DFT results

Ti<sub>2</sub>MoAlC<sub>2</sub> [P6<sub>3</sub>mc, No. 186], -3% (11-20) biaxial strain
functional: DFT-r2SCAN
a-axis length: 2.989 angstrom
c: 17.97 angstrom
density: 5.665 g/cm3
average nearest-neighbour interatomic distance: 2.171 angstrom
shortest center-to-vertex distance in the C coordination polyhedron: 2.035 angstrom
distance from C to its farthest first-shell neighbor: 2.187 angstrom

SrSc2SnO6 [R32], at 8 GPa
functional: DFT-PBE
a-axis length: 5.605 angstrom
c: 13.82 angstrom
density: 5.196 g/cm3
average nearest-neighbour interatomic distance: 2.033 angstrom
shortest center-to-vertex distance in the O coordination polyhedron: 1.994 angstrom
distance from O to its farthest first-shell neighbor: 2.180 angstrom

β-LaSc<sub>3</sub>B<sub>4</sub>O<sub>12</sub> [R32, No. 155]
functional: DFT-PBE
a-axis length: 9.888 angstrom
c: 8.054 angstrom
density: 3.719 g/cm3
average nearest-neighbour interatomic distance: 1.543 angstrom
measured: LaSc3B4O12 (monoclinic, C2/c): density 3.8 g/cm³ (single crystal, undoped)

NaTlV<sub>2</sub>O<sub>6</sub> [C2/c, No. 15]
functional: PBE+U
a-axis length: 10.96 angstrom
b-axis lattice constant: 10.42 angstrom
c: 6.004 angstrom
angle between the a and c axes of the conventional cell: 105.0 deg

Li<sub>3</sub>CuV<sub>4</sub>O<sub>12</sub> [C2, No. 5]
functional: PBE+U
a-axis length: 11.19 angstrom
b-axis lattice constant: 11.89 angstrom
c: 5.700 angstrom
angle between the a and c axes of the conventional cell: 120.4 deg

TlInBi2 [P4/mmm]
functional: DFT-PBE
a-axis length: 4.903 angstrom
c: 5.201 angstrom
density: 9.790 g/cm3
average nearest-neighbour interatomic distance: 3.467 angstrom

CaZrO<sub>2</sub>I<sub>2</sub> [P4mm, No. 99]
functional: PBE+D3(BJ)
a-axis length: 3.806 angstrom
c: 9.098 angstrom
density: 5.255 g/cm3
average nearest-neighbour interatomic distance: 2.522 angstrom
shortest center-to-vertex distance in the Ca coordination polyhedron: 2.362 angstrom
distance from Ca to its farthest first-shell neighbor: 2.362 angstrom

Rb2CrO3 [Cmce]
functional: PBE+U
a-axis length: 5.928 angstrom
b-axis lattice constant: 12.08 angstrom
c: 13.46 angstrom

ordered Zr<sub>0.5</sub>Ti<sub>0.5</sub>O<sub>2</sub> [Pmmn, No. 59]
functional: DFT-PBE
a-axis length: 3.478 angstrom
b-axis lattice constant: 3.548 angstrom
c: 10.57 angstrom
density: 5.169 g/cm3
average nearest-neighbour interatomic distance: 1.985 angstrom
measured: Zr0.5Ti0.5O2 (orthorhombic, Pbcn): density 5.15 g/cm³ (theoretical density from unit cell)

Nb2WTiO8 [Pm], -0.8% biaxial strain in the (001) plane
functional: DFT-r2SCAN
a-axis length: 4.810 angstrom
b-axis lattice constant: 2.861 angstrom
c: 9.803 angstrom
density: 6.715 g/cm3
average nearest-neighbour interatomic distance: 1.974 angstrom
shortest center-to-vertex distance in the Ti coordination polyhedron: 1.932 angstrom

MnNi<sub>2</sub>Ge<sub>2</sub> [Cmcm, No. 63]
functional: DFT-PBE
a-axis length: 4.100 angstrom
b-axis lattice constant: 6.991 angstrom
c: 9.926 angstrom
density: 7.415 g/cm3
average nearest-neighbour interatomic distance: 2.402 angstrom
shortest center-to-vertex distance in the Ni coordination polyhedron: 2.338 angstrom

ordered Rb<sub>0.5</sub>K<sub>1.5</sub>MnF<sub>6</sub> [P-4m2, No. 115]
functional: PBE+U
a-axis length: 5.984 angstrom
c: 8.454 angstrom

W<sub>2</sub>Co<sub>2</sub>CuAl<sub>3</sub> [Pmmm, No. 47], at 12 GPa
functional: DFT-PBE
a-axis length: 3.579 angstrom
b-axis lattice constant: 3.924 angstrom
c: 7.241 angstrom
density: 10.29 g/cm3
average nearest-neighbour interatomic distance: 2.528 angstrom
shortest center-to-vertex distance in the W coordination polyhedron: 2.525 angstrom

Al<sub>5</sub>InWO<sub>12</sub> [P1, No. 1], +0.5% (001) biaxial strain
functional: DFT-PBE
a-axis length: 5.686 angstrom
b-axis lattice constant: 5.822 angstrom
c: 6.016 angstrom
density: 5.472 g/cm3
average nearest-neighbour interatomic distance: 1.899 angstrom
shortest center-to-vertex distance in the Al coordination polyhedron: 1.839 angstrom

Pb<sub>2</sub>TaSnO<sub>6</sub> [P4/mmm, No. 123]
functional: DFT (LDA)
a-axis length: 5.722 angstrom
c: 4.029 angstrom
density: 10.20 g/cm3
average nearest-neighbour interatomic distance: 2.155 angstrom

HgVSbO4 [P4322]
functional: PBE+U
a-axis length: 7.083 angstrom
c: 9.369 angstrom

Cd2SnZnO4 [Pm], +2.4% biaxial strain in the (001) plane
functional: r2SCAN+D3(BJ)
a-axis length: 5.951 angstrom
b-axis lattice constant: 3.502 angstrom
c: 5.704 angstrom
density: 6.612 g/cm3
average nearest-neighbour interatomic distance: 2.060 angstrom
shortest center-to-vertex distance in the Zn coordination polyhedron: 1.929 angstrom

TiVSi<sub>2</sub> [Pmm2, No. 25], +2.4% (010) biaxial strain
functional: DFT-r2SCAN
a-axis length: 3.521 angstrom
b-axis lattice constant: 7.310 angstrom
c: 8.675 angstrom
density: 4.610 g/cm3
average nearest-neighbour interatomic distance: 2.526 angstrom
shortest center-to-vertex distance in the V coordination polyhedron: 2.496 angstrom

NaLi<sub>2</sub>CuTiSe<sub>4</sub> [P-42m, No. 111], -2% (001) biaxial strain
functional: DFT-PBE
a-axis length: 6.165 angstrom
c: 5.818 angstrom
density: 3.486 g/cm3
average nearest-neighbour interatomic distance: 2.496 angstrom
shortest center-to-vertex distance in the Li coordination polyhedron: 2.593 angstrom
distance from Li to its farthest first-shell neighbor: 2.593 angstrom

ordered CuIn<sub>0.75</sub>Al<sub>0.25</sub>O<sub>2</sub> [P2/m, No. 10], +0.5% strain applied along the [001] axis
functional: DFT-r2SCAN
a-axis length: 5.553 angstrom
b-axis lattice constant: 3.178 angstrom
c: 11.73 angstrom
density: 6.122 g/cm3
average nearest-neighbour interatomic distance: 1.910 angstrom
shortest center-to-vertex distance in the Cu coordination polyhedron: 1.842 angstrom

Li3Ag2F5 [Immm], +0.8% biaxial strain in the (001) plane
functional: DFT-PBEsol
a-axis length: 2.896 angstrom
b-axis lattice constant: 4.433 angstrom
c: 16.45 angstrom
density: 5.213 g/cm3
average nearest-neighbour interatomic distance: 2.049 angstrom
shortest center-to-vertex distance in the Ag coordination polyhedron: 2.321 angstrom

CaMg<sub>2</sub>Sb<sub>2</sub> [P-3m1, No. 164]
functional: DFT-PBEsol
a-axis length: 4.637 angstrom
c: 7.453 angstrom
density: 3.974 g/cm3
average nearest-neighbour interatomic distance: 2.917 angstrom
shortest center-to-vertex distance in the Ca coordination polyhedron: 3.226 angstrom
distance from Ca to its farthest first-shell neighbor: 3.226 angstrom
measured: a = 4.649, c = 7.561 Å (polycrystal, powder X-ray diffraction), density 3.95 g/cm³ (Al2CaSi2 type, direct density measurement)

Lu<sub>2</sub>CdS<sub>4</sub> [Fd-3m, No. 227]
functional: DFT-r2SCAN
a-axis length: 11.08 angstrom
density: 5.774 g/cm3
average nearest-neighbour interatomic distance: 2.591 angstrom
shortest center-to-vertex distance in the Lu coordination polyhedron: 2.681 angstrom
distance from Lu to its farthest first-shell neighbor: 2.681 angstrom
measured: a = 11.045 Å (spinel), density 5.91 g/cm³ (spinel, calculated from lattice parameters)

ThPt2Si2 [I4/mmm]
functional: DFT-r2SCAN
a-axis length: 4.258 angstrom
c: 9.906 angstrom
density: 12.55 g/cm3
average nearest-neighbour interatomic distance: 2.595 angstrom
shortest center-to-vertex distance in the Th coordination polyhedron: 3.237 angstrom
distance from Th to its farthest first-shell neighbor: 3.266 angstrom

ErZrFe<sub>2</sub>Zn [P4<sub>2</sub>/mnm, No. 136]
functional: DFT-PBE
a-axis length: 6.758 angstrom
c: 7.712 angstrom

BaPbSn<sub>2</sub>O<sub>6</sub> [I-42m, No. 121], +1.5% (001) biaxial strain
functional: DFT-PBE
a-axis length: 5.933 angstrom
c: 8.316 angstrom
density: 7.691 g/cm3
average nearest-neighbour interatomic distance: 2.229 angstrom
shortest center-to-vertex distance in the O coordination polyhedron: 2.079 angstrom
distance from O to its farthest first-shell neighbor: 2.121 angstrom

Pt<sub>2</sub>NCl [P-4m2, No. 115]
functional: DFT-PBEsol
a-axis length: 3.038 angstrom
c: 6.511 angstrom
density: 12.15 g/cm3
average nearest-neighbour interatomic distance: 2.121 angstrom
shortest center-to-vertex distance in the N coordination polyhedron: 2.006 angstrom
distance from N to its farthest first-shell neighbor: 2.006 angstrom

Cs2Ge2Br3I3 [Pmmm], at 1 GPa
functional: DFT-PBE
a-axis length: 5.536 angstrom
b-axis lattice constant: 5.781 angstrom
c: 11.84 angstrom
density: 4.520 g/cm3
average nearest-neighbour interatomic distance: 3.067 angstrom
shortest center-to-vertex distance in the Br coordination polyhedron: 2.768 angstrom

HfTiO4 [C2/m], -3% uniaxial strain along [010]
functional: DFT-PBEsol
a-axis length: 11.05 angstrom
b-axis lattice constant: 3.800 angstrom
c: 7.710 angstrom
density: 6.394 g/cm3
average nearest-neighbour interatomic distance: 1.944 angstrom
shortest center-to-vertex distance in the Ti coordination polyhedron: 1.899 angstrom
measured: unstrained HfTiO4 (Pbcn): density 7.21 g/cm³

Ti<sub>3</sub>SeS<sub>2</sub> [P-6m2, No. 187], +0.5% strain applied along the [0001] axis
functional: DFT-PBE
a-axis length: 3.312 angstrom
c: 9.897 angstrom
density: 5.062 g/cm3
average nearest-neighbour interatomic distance: 2.506 angstrom
shortest center-to-vertex distance in the S coordination polyhedron: 2.487 angstrom
distance from S to its farthest first-shell neighbor: 2.498 angstrom

PbSnSTe [R3m], at 2 GPa
functional: DFT-PBE
a-axis length: 4.332 angstrom
c: 21.17 angstrom
density: 7.030 g/cm3
average nearest-neighbour interatomic distance: 2.993 angstrom
shortest center-to-vertex distance in the Sn coordination polyhedron: 2.923 angstrom
distance from Sn to its farthest first-shell neighbor: 3.134 angstrom

Pd<sub>3</sub>Ni<sub>5</sub> [Pm, No. 6], +2.4% (001) biaxial strain
functional: DFT-PBEsol
a-axis length: 4.588 angstrom
b-axis lattice constant: 2.677 angstrom
c: 8.143 angstrom
density: 10.17 g/cm3
average nearest-neighbour interatomic distance: 2.468 angstrom
shortest center-to-vertex distance in the Pd coordination polyhedron: 2.524 angstrom